Calculated properties

In the lab, N2 (Pa-3) shows an optical gap of 8.5 eV (film, 6 K, VUV absorption).
Task: estimate the QSGW result for nitrogen [Cmcm] (at 3 GPa).
Answer: computed smallest valence-to-conduction band gap at the same k-point 13.67 eV

Q: What does r²SCAN give for Sr<sub>3</sub>Sb<sub>2</sub>O<sub>8</sub> [R-3m] (+2% biaxial strain in the (0001) plane)?
A: The out-of-plane strain normal to (0001) is -1.182 %.

Q: What does TPSS give for TaNb2CN2 [P-3m1]?
A: The enthalpy of formation is -0.91 eV per atom.

Task: estimate the GGA-PBEsol result for BaCu2Si [P63/mmc].
Answer: enthalpy of formation -0.29 eV per atom

Q: What does HSE give for ordered Mg<sub>0.25</sub>Cd<sub>0.75</sub>O [Pmmm] (-1.5% biaxial strain in the (001) plane)?
A: The computed electronic band gap is 1.21 eV.

Q: What does mBEEF give for the Nb-Mo-Al compound NbMoAl<sub>6</sub> [P4/mmm]?
A: The volume is 15.1 Å³ per atom.

Q: What does PBEsol+DMFT give for TiFe2Ga [Fm-3m] (-1.5% biaxial strain in the (001) plane)?
A: The largest lasting magnetic moment of any d shell in the paramagnetic regime is 0.459 μB, the instantaneous d-shell moment (maximum over sites) is 1.756 μB and the mass enhancement factor is 1.581.

Q: What does HISS give for C<sub>7</sub>H<sub>8</sub>N<sub>4</sub>Te [P2<sub>1</sub>] (remark: doubtful: the k-points may have missed a band edge, or a crossing of bands)?
A: The electron band mass is 4.95 m0.

Task: estimate the r²SCAN result for the Sc-V-Ir compound ScVIr<sub>6</sub> [P4/mmm].
Answer: density of states N(E) averaged over approximately E<sub>F</sub> ± 0.2 eV 0.726 states/eV per atom

Task: estimate the r²SCAN result for the strontium titanium ruthenium oxide Sr<sub>2</sub>TiRuO<sub>6</sub> [I4/mmm].
Answer: cell length a 5.539 Å, lattice parameter c 7.825 Å, theoretical density 5.812 g/cm3 and nearest-neighbor distance averaged over all atoms 2.113 Å

Q: What does PET-OMat-S (machine-learned potential) give for the strontium calcium lead telluride SrCaPb<sub>2</sub>Te<sub>4</sub> [Imma] (Imma order with 62% unlike pairs)?
A: The enthalpy of formation is -1.05 eV per atom.

Task: estimate the GGA-PBEsol result for the Rh-Pt compound Rh<sub>5</sub>Pt [P-62m].
Answer: computed electronic band gap 0.00 eV

Task: estimate the HSEsol result for the barium titanium tin oxide BaTi<sub>2</sub>SnO<sub>6</sub> [P4/mmm].
Answer: computed smallest valence-to-conduction band gap at the same k-point 2.540 eV and median of the energy distribution of optical transitions 6.471 eV

Task: estimate the GGA-PBEsol result for AlMo8 [I4/mmm].
Answer: volume 15.2 Å³ per atom

Q: What does GGA-PBEsol give for SrBa<sub>3</sub>Ge<sub>2</sub>O<sub>8</sub> [Amm2]?
A: The hole eff. mass (directional harmonic avg.) is 1.728 m0.

Experimentally, C14H14Cl2N2OCd (P-1) has a volume of 11.64 Å³/atom (293 K, diffraction).
Task: estimate the r2SCAN+D3(BJ) result for C14H14Cl2N2OCd [P-1].
Answer: volume 10.9 Å³ per atom